DFT results

Calculations on rock-salt barium monoxide with SCAN yield a volume of 21.2 Å³/atom.
As measured, Ta (Im-3m) has a shear modulus of 69 GPa (0 K), a Young's modulus of 186 GPa (bulk), a Poisson's ratio of 0.342 (fiber), a C11 of 267 GPa (bcc, single crystal, 298 K) and a C12 of 156 GPa (single crystal, 298 K). With LAK, we obtain for body-centered cubic tantalum metal a G$_{iso}$ of 65.5 GPa, a polycrystalline elastic modulus E of 177 GPa, a polycrystalline Poisson's ratio ν of 0.348, a C11 of 249 GPa, a C12 of 166 GPa and a C13 of 166 GPa.
As measured, CsSc(SeO3)2 (Pnma) has an optical gap of 5.2 eV (298 K, UV-vis diffuse reflectance). Calculations on CsSc(SeO$_3$)$_2$ (space group Pnma) with optB86b-vdW yield a computed smallest direct band-gap energy E$_g$,dir of 4.23 eV.
Experiment gives Co2TiSi (Fm-3m) a = 5.77 Å. Calculations on Co$_2$TiSi (space group Fm$\bar{3}$m) with PBE0 yield a lattice parameter along the a axis of 5.729 Å.